Simulation summary

In the lab, CuInO2 (R-3m) shows a volume of 13.60 Å³/atom (diffraction).
Q: What does vdW-DF-cx give for delafossite copper indium oxide [R$\bar{3}$m]?
A: The volume is 13.7 Å³ per atom.

In experiments on Zn3In2S6 (P3m1), the volume is 22.29 Å³/atom (diffraction).
Q: What does BLYP give for Zn$_3$In$_2$S$_6$ [P3m1]?
A: The volume is 23.8 Å³ per atom.

Q: What does PBE0 give for Pd2In3 [P-3m1]?
A: The volume is 20.0 Å³ per atom.

Experiment gives Cu2CdSnSe4 (I-42m) a volume of 24.26 Å³/atom (diffraction).
Q: What does vdW-DF-cx give for stannite-type copper cadmium tin selenide?
A: The volume is 24.4 Å³ per atom.